Task: estimate the r²SCAN+rVV10 result for AgAuS (P2_1/m) (+1% biaxial strain parallel to (100)).
Answer: atomic volume 22.1 Å³ per atom

Task: estimate the r2SCAN result for CuInSnTe3Se (P1) (remark: without LO-TO splitting).
Answer: ω_max(Γ) 203 1/cm

Task: estimate the r²SCAN+D3(BJ)-ATM result for GaMoO4F (P4/nmm) (pressurized to 4 GPa).
Answer: calculated band gap 3.45 eV

Q: What does PBEsol give for CaLaNi2Si4 (Amm2)?
A: The lowest optical phonon frequency at Γ (imaginary shown as negative) is 120.0 1/cm.

Task: estimate the HSE06+D3(BJ) result for ordered Hf0.6Zr0.4S1.2Se0.8 (P3m1).
Answer: me* 0.65 m_e

Q: What does PBEsol give for ordered Si0.5Ge0.5 (I2_12_12_1)?
A: The calculated band gap is 0.33 eV.
Measurements on Si0.5Ge0.5 (alloy, amorphous) find an optical gap of 1.45 eV (film, hydrogenated a-Si,Ge:H, about 50 at.% Ge, glow discharge, Tauc plot).

Task: estimate the PET-OMAD-S (machine-learned potential) result for IrPdO2 (R-3m).
Answer: isotropic shear modulus μ (Hill approximation) 49.39 GPa, Hill-averaged Young's modulus 137.1 GPa, elastic stiffness constant C11 257.9 GPa, elastic stiffness constant C12 132.4 GPa, elastic stiffness constant C13 188.8 GPa and elastic stiffness constant C33 380.1 GPa

Q: What does HSE06 give for Ga2Al4P3As3 (P3m1)?
A: The calculated band gap is 1.94 eV.

Task: estimate the Stillinger-Weber (force field) result for Cd4HgSSeTe3 (Cm).
Answer: aggregate shear-wave velocity VS 1.930 km/s and Debye temperature from elastic constants 204.9 K

Q: What does WC give for Ti3Mg2 (R-3m) (-0.8% biaxial strain parallel to (0001))?
A: The density of states N(E) averaged over approximately EF ± 0.2 eV is 1.295 states/eV per atom, the spin polarization near the Fermi level is 1.59 % and the highest spin magnetic moment among all atomic sites is 0.729 μ_B.

Task: estimate the HSE06 result for RbH2SI (Pmma).
Answer: calculated band gap 4.80 eV

Task: estimate the r²SCAN+rVV10 result for BaSrCu (I4mm).
Answer: density of states N(E) averaged over approximately EF ± 0.2 eV 0.971 states/eV per atom and ⟨vF⟩ 3.640 10⁵ m/s

Task: estimate the PBEsol result for Fe3PtCo2 (Cmmm).
Answer: incompressibility 202 GPa

Task: estimate the HSE06 result for Lu2AsTe (R3m) (remark: doubtful: it includes the strain energy of another functional's geometry).
Answer: E_form -1.54 eV per atom

Task: estimate the PBEsol result for Ag2CdGeSe4 (I-4).
Answer: incompressibility 56 GPa

Q: What does MVS give for ordered In0.75Ga0.25Te0.5Se0.5 (R3m)?
A: The me* is 0.20 m_e.

Q: What does PBEsol give for Ag6TeO6 (R-3)?
A: The atomic volume is 14.1 Å³ per atom.

Task: estimate the PBEsol+SOC result for YCrF6 (R-3).
Answer: highest spin magnetic moment among all atomic sites 2.807 μ_B and maximum absolute local orbital moment 0.040 μ_B

Q: What does HSE06 give for Ca2PtGaN (P4/mmm)?
A: The atomic volume is 19.1 Å³ per atom.

Task: estimate the PBEsol+DMFT result for Co2PtNi (I4/mmm).
Answer: highest long-lived on-site d-electron moment in the paramagnetic (PM) phase 1.250 μ_B, maximum instantaneous local moment of a d shell 1.780 μ_B and ratio of the quasiparticle effective mass to the band mass 2.861

Task: estimate the r2SCAN result for Hf2PdIr (Fm-3m) (remark: doubtful).
Answer: ⟨vF⟩ 4.919 10⁵ m/s

Q: What does MS-PBEl give for Ir6Zn3Al2Ga (Immm)?
A: The density of states N(E) averaged over approximately EF ± 0.4 eV is 0.324 states/eV per atom.

Q: What does HSE06 give for BaCu2O2 (I4_1/amd)?
A: The atomic volume is 16.6 Å³ per atom.
Measurements on BaCu2O2 (I41/amd) find a volume of 16.48 Å³/atom (diffraction).

Q: What does r2SCAN give for ScTiCu4Al2 (P4/mmm)?
A: The basal-plane resistivity due to electron-phonon scattering at 300 K is 12.91 μΩ·cm, the phonon-induced electrical resistivity in the c direction at 300 K is 13.01 μΩ·cm, the λ is 0.195 and the 300 K electron mean free path is 13.35 nm.

Task: estimate the PET-OMat-S (machine-learned potential) result for InGa6P5As2 (R3m) (uniaxial [11-20] strain of -1.5%) (remark: without LO-TO splitting).
Answer: ω_max(Γ) 364 1/cm

Q: What does HISS give for Pd2Au2Zn (I4/mmm)?
A: The atomic volume is 15.6 Å³ per atom.

Task: estimate the r²SCAN0 result for MgGeSb2 (I-42d).
Answer: calculated band gap 1.68 eV

Task: estimate the HSE06 result for MgSc2N (R-3m) (remark: without LO-TO splitting).
Answer: ω_max(Γ) 452 1/cm

Q: What does rSCAN give for NaAgS (F-43m)?
A: The calculated min. direct gap is 0.677 eV.

Q: What does PBEsol give for In2HgTe2 (P2_1/m)?
A: The E_form is -0.18 eV per atom.

Task: estimate the MACE-MPA-0 (machine-learned potential) result for ordered K0.5Na0.5TlI2 (P2/m) (remark: without LO-TO splitting).
Answer: ω_max(Γ) 115 1/cm

Q: What does rVV10 give for NbF4 (I4/mmm)?
A: The density of states N(E) averaged over approximately EF ± 0.2 eV is 0.662 states/eV per atom.